formula & symmetry & method & average volume per atom [Å³ per atom] & lab value \\
\hline
trigonal Ni₂Se₃ & P-31c & r2SCAN+rVV10 & 17.2 & - \\
rutile titanium(IV) oxide & P4₂/mnm & r2SCAN meta-GGA & 10.4 & volume = 10.39 Å³/atom (300 K, diffraction) \\
rhombohedral Hg₃Pt₂ & R-3c & r2SCAN meta-GGA & 20.0 & - \\
VFePt2 & P4/mmm & r2SCAN meta-GGA & 13.9 & - \\
W2O3(BO3)2 & R32 & r2SCAN+D4 & 12.1 & - \\
monoclinic O₆Sr₅ & C2/m & HSE06 hybrid DFT & 16.4 & - \\
rhombohedral Br₆PaRb & R-3m & vdW-DF-cx & 37.5 & - \\
cubic Au₁₅In₁₆Th₁₆ & I-43m & r2SCAN meta-GGA & 27.6 & - \\